DFT results

Crystal  Symmetry  System  Method  Result  measured
CeHf₇O₁₆  P1  -  hybrid DFT (HSE06)  calculated electronic band gap 3.68 eV  -
BaY₂Si₂O₈  P3  -  hybrid DFT (HSE06)  calculated E_g^dir 4.67 eV; calculated band gap with SOC 4.65 eV  -
dimorphite (tetraarsenic trisulfide)  -  -  r2SCAN+rVV10  atomic volume 26.1 Å³/atom  volume = 26.08 Å³/atom (diffraction)
HgNO₂ (mercurous nitrite)  P2₁/c  -  r2SCAN+D4  net magnetic moment μ 0.00 μB per atom  -
sulvanite-type Cu₃NbTe₄  -  -  hybrid DFT (HSE06)  formation energy per atom -0.43 eV per atom  -
ZnMnS₂  Pmc2₁  -  hybrid DFT (HSE06)  atomic volume 21.1 Å³/atom  -
Zn3AsI3  Pmm2  -  r2SCAN+rVV10, without spin-orbit coupling  CBM effective mass 0.20 m_e  -
Pt₅Si₃  Pbam  -  DFT (r2SCAN)  net magnetic moment μ 0.00 μB per atom  -
RuIrBe₂GaGe  P4mm  -  DFT (r2SCAN)  density 10.40 g/cm³; energy above the convex hull of competing phases 110 meV per atom; E_coh 5.00 eV per atom; density of states at the Fermi level 0.13 per eV per atom  -
TlCu3In6SiTe13  P1  (001) surface  r2SCAN+rVV10  surface energy per unit area 0.43 J m-2  -
PtAu4  R-3m  (01-18) surface  DFT (r2SCAN)  WF 5.23 eV  -
Li2Sn2Te3  R-3m  -  HSE06+D3  calculated electronic band gap 0.87 eV  -
Ni3GaTe2  P63/mmc  (0001) surface, no spin  DFT (r2SCAN)  surface energy per unit area 0.07 J m-2  -
CsNaCaI₄  Pnma  -  DFT (r2SCAN)  density 3.88 g/cm³; E_coh 3.00 eV per atom  -
Ni₅Al₆O₁₄  Cmmm  -  hybrid DFT (HSE06)  calculated electronic band gap 4.08 eV  -
ordered Ga₀.₅Al₀.₅N  Pna2₁  -  hybrid DFT (HSE06)  calculated electronic band gap 4.44 eV  -
Y₃ScO₆  R3̄  -  r2SCAN0  static dielectric constant ε_0 11.9  -
(OF₂)(PF₅)  Pm  -  PBE0  formation energy per atom -1.80 eV per atom  -
BaLaY₃Si₃O₁₃  P1̄  -  DFT (r2SCAN)  density 5.00 g/cm³; energy above the convex hull of competing phases 13 meV per atom; E_coh 6.84 eV per atom  -
Ni₂FeF₆  Pbcn  -  r2SCAN+U  largest atomic magnetic moment 3.48 μ_B; magnetization 0.00 T; energetic preference for ferromagnetism over the lowest-lying alternative ordering -17 meV per magnetic atom  -
ordered Hg₀.₂₅Zn₀.₇₅Se  P4̄3m  temperature: 300, grain: 50, mass of: Hg, mass: 65.4  Boltzmann equation in r2SCAN+rVV10, with Hg's mass set to 65.4  average lattice thermal conductivity at 300 K (BTE, r2SCAN) with the atomic mass of one element changed 4.59 W/(m K); phonon thermal conductivity κ_ph in the highest-κ direction at 300 K, from the Boltzmann equation with r2SCAN and a modified mass for one element 4.59 W/(m K); lowest directional κ_L at 300 K (r2SCAN, phonon BTE, mass of one element altered) 4.59 W/(m K); lattice thermal conductivity anisotropy κ_max/κ_min at 300 K with one element's mass changed (BTE, r2SCAN) 1.00; orientationally averaged lattice thermal conductivity κ_l at 300 K with monoisotopic elements and mass substitution on one species (Peierls–Boltzmann equation, r2SCAN) 4.67 W/(m K); mean relative phonon linewidth at 300 K (BTE, r2SCAN, one element's mass changed) 2.10 %  -
NaAcO2  P21/c  -  r2SCAN+rVV10  net magnetic moment μ 0.00 μB per atom  -
Li3MgCu2Si2  P-4m2  -  r2SCAN, for the best-conducting or the mean polarisation  lowest plasmon resonance energy (max-conductivity or avg. polarization) 1.60 eV  -
SiPOF₅  P2₁/m  -  the Bethe-Salpeter equation for an X-ray absorption spectrum (on r2SCAN's bands)  σ_abs at the first P K-edge XAS peak (BSE) 1.21 Mb  -